DFT results

Measurements on NbC (Fm-3m) find a shear modulus of 200 GPa (cubic, 293 K), a Young's modulus of 580 GPa, a C11 of 620 GPa (rock salt, single crystal) and a C12 of 200 GPa (rock salt, single crystal). Calculations on rock-salt niobium carbide [Fm3̄m] with PBEsol yield an electronic density of states near the Fermi level (within about 0.2 eV) of 0.360 states/eV per atom, a Fermi velocity averaged over the Fermi surface of 8.203 10⁵ m/s, a Voigt–Reuss–Hill shear modulus of 215.0 GPa, a Hill Young's modulus E_H of 527.6 GPa, a C11 of 723.1 GPa and a C12 of 121.8 GPa.

Calculations on the platinum cobalt silicide PtCo₃Si₄ [Amm2] ((010) biaxial strain, ε = +1%) with PBEsol yield an electronic density of states near the Fermi level (within about 0.2 eV) of 0.598 states/eV per atom, a spin polarization near E_F of -21.36 %, a maximum local spin moment of 0.419 Bohr magnetons, a strain energy E_s of 1.778 meV per atom and an average in-plane stress (tensile positive) of 2.683 GPa.

Experiment gives unstrained Fe (Im-3m) a volume of 11.78 Å³/atom (298 K, diffraction). With EAM (force field), we obtain for iron (Fe) [Fm3̄m] ((001) biaxial strain, ε = +0.8%) an atomic volume of 11.8 Å^3/atom.

With PBEsol, we obtain for barium iron niobate (Ba₂FeNbO₆) [P4/mmm] a heat of formation of -2.60 eV/atom.

Calculations on PdPb₂ intermetallic [I4/mcm] ((001) biaxial strain, ε = +1%) with r2SCAN yield an electronic density of states near the Fermi level (within about 0.2 eV) of 0.482 states/eV per atom, a strain energy E_s of 1.576 meV per atom and an average in-plane stress (tensile positive) of 1.095 GPa.

Calculations on the platinum lithium silicide PtLiSi [F4̄3m] with optB88-vdW yield an electronic density of states near the Fermi level (within about 0.2 eV) of 0.441 states/eV per atom and a Fermi velocity averaged over the Fermi surface of 8.251 10⁵ m/s.

With PET-MAD-S 1.6 (machine-learned potential), we obtain for the hafnium titanium nitride HfTi₂N₃ [I4/mmm] an atomic volume of 10.4 Å^3/atom.

Calculations on Cu₂CdSiSe₄ [I4̄] with PET-MAD-S 1.6 (machine-learned potential) yield an atomic volume of 22.5 Å^3/atom.

With PBE, we obtain for ordered PbS₀.₅Se₀.₅ [R3m] (remark: without LO-TO splitting) a maximum zone-center phonon frequency (no LO-TO splitting) of 173 cm-1.

With GFN1-xTB (tight binding), we obtain for ordered Sn₀.₅Ge₀.₂₅Si₀.₂₅ [Pmm2] an atomic volume of 27.6 Å^3/atom.

Calculations on ordered Cd₀.₅Zn₀.₅Se [R3m] with vdW-DF-cx (remark: without LO-TO splitting) yield a maximum zone-center phonon frequency (no LO-TO splitting) of 223 cm-1.

With PBEsol, we obtain for the vanadium aluminum carbide V₃AlC₂ [P6₃/mmc] (lattice parameters set to Mo₃AlC₂ values) an average nearest-neighbour interatomic distance of 2.195 Å and an average first-shell bond length around the V site of 2.087 Å.

Calculations on the indium gallium aluminum nitride InGaAlN₃ [P3m1] (+1.2% strain applied along the [112̄0] axis) with PBEsol yield an atomic volume of 12.4 Å^3/atom.

Calculations on HfIr₃ intermetallic [Pm3̄m] with WC yield a calculated VBM–CBM gap of 0.00 eV.

Calculations on ordered In₀.₈Al₀.₂As [R3m] with LDA yield a heat of formation of -0.27 eV/atom.

Calculations on the strontium yttrium nickel oxide SrYNi₂O₅ [P4/mmm] with PBE+U yield a maximum local spin moment of 1.590 Bohr magnetons.

With PBE, we obtain for Pt₂InBi intermetallic [Pmn2₁] (remark: doubtful: it includes the strain energy of another functional's geometry) a heat of formation of -0.29 eV/atom.

With PBE, we obtain for InGaScAlO₆ [R3] (+3% strain applied along the [0001] axis) a strain energy E_s of 6.526 meV per atom and a σ (uniaxial, tension positive) of 6.672 GPa.

Calculations on beta-hafnium molybdate ((001) biaxial strain, ε = -2%) with SevenNet-0 (machine-learned potential) yield an atomic volume of 13.1 Å^3/atom.

As measured, unstrained YZn (Pm-3m) has a C11 of 94 GPa, a C12 of 46.5 GPa (single crystal, single-crystal measurement) and a C44 of 47.3 GPa (single crystal, single-crystal measurement). Calculations on YZn intermetallic [Pm3̄m] (lattice parameters set to LaZn values) with LDA yield an electronic density of states near the Fermi level (within about 0.2 eV) of 1.175 states/eV per atom, a Voigt–Reuss–Hill shear modulus of 26.83 GPa, a Hill Young's modulus E_H of 65.63 GPa, a C11 of 68.07 GPa, a C12 of 25.18 GPa and a C44 of 31.17 GPa.

As measured, unstrained TiO2 (P42/mnm) has a volume of 10.38 Å³/atom (diffraction). With Buckingham (force field), we obtain for rutile titanium dioxide [P4₂/mnm] ((001) biaxial strain, ε = +0.5%) an atomic volume of 10.2 Å^3/atom.

Calculations on the hafnium niobium titanium carbide Hf₂NbTi₃C₆ [C2/m] ((001) biaxial strain, ε = -3.6%) with MACE-MPA-0 (machine-learned potential) yield a strain energy E_s of 61.97 meV per atom and an average in-plane stress (tensile positive) of -26.48 GPa.

With SevenNet-0 (machine-learned potential), we obtain for wilkmanite (trinickel tetraselenide) [C2/m] (+4.5% (010) biaxial strain, out-of-plane dimension fixed) a strain energy E_s of 32.90 meV per atom and an average in-plane stress (tensile positive) of 6.270 GPa.

With PBE, we obtain for an atomically thin sheet of GST124 (GeSb₂Te₄) a lattice parameter along the a axis of 4.268 Å, an average nearest-neighbour interatomic distance of 2.989 Å and a thickness between the outermost atoms of 11.16 Å.

With PET-MAD-S 1.6 (machine-learned potential), we obtain for NaInClI [P4/mmm] (remark: without LO-TO splitting) a maximum zone-center phonon frequency (no LO-TO splitting) of 173 cm-1.

Calculations on cesium hexafluorosilicate (Cs₂SiF₆) [Fm3̄m] (+2% strain applied along the [111] axis) with LDA yield a calculated VBM–CBM gap of 7.41 eV.

Calculations on a sheet of WMoS3Se with HSE06 (remark: doubtful) yield an IP of 5.82 eV.

Calculations on ordered In₀.₅Sc₀.₅N [P4̄m2] ((001) biaxial strain, ε = -0.5%) with PBEsol (remark: without LO-TO splitting) yield a maximum zone-center phonon frequency (no LO-TO splitting) of 593 cm-1.

With SevenNet-0 (machine-learned potential), we obtain for lead scandium niobate (Pb₂ScNbO₆) [Pmm2] a heat of formation of -2.29 eV/atom.

Calculations on an atomically thin sheet of WMoS₂Te₂ (in-plane strain: +2%, biaxial) with r2SCAN yield a conduction band minimum below the vacuum level of 4.18 eV.

Measurements on AlP (F-43m) find a bulk modulus of 95 GPa. Calculations on aluminum phosphide (AlP) [R3̄m] with GFN1-xTB (tight binding) yield an incompressibility of 55 GPa.

With AM05, we obtain for CdAgCu intermetallic [Imma] ((010) biaxial strain, ε = +1%) an electronic density of states near the Fermi level (within about 0.2 eV) of 0.343 states/eV per atom.